{"formula": "ScAlO3", "sg": "No. 167", "xc": "GGA-PBEsol", "remark": "doubtful", "computed lowest direct bandgap [eV]": 3.957}
{"formula": "H4MgCdO4", "case": "atomically thin sheet, strained +4% along both in-plane axes", "xc": "GGA-PBE", "computed lowest direct bandgap [eV]": 2.877}
{"formula": "CsCdCl3", "sg": "No. 166", "xc": "B3LYP", "computed lowest direct bandgap [eV]": 4.889, "lab value": "CsCdCl3 (P63/mmc): optical gap = 4.75 eV (optical absorption)"}
{"formula": "Sc3InN4", "sg": "No. 12", "case": "-1.5% (001) biaxial strain", "xc": "HSE", "computed lowest direct bandgap [eV]": 2.530}